DFT results

perovskite SrBiO3; mBJ; energy at which optical absorption first reaches 10 per micrometre 1.570 eV; reflectance at 589 nm 16.09 %; refractive index at 589 nm 1.291; absorption index k at 589 nm 0.952; refractive index at 193 nm 2.127; absorption index k at 193 nm 0.753
cubic perovskite KTaO3; r2SCAN; volume per atom 12.7 Å3/atom [expt.: volume = 12.69 Å³/atom (298 K, diffraction)]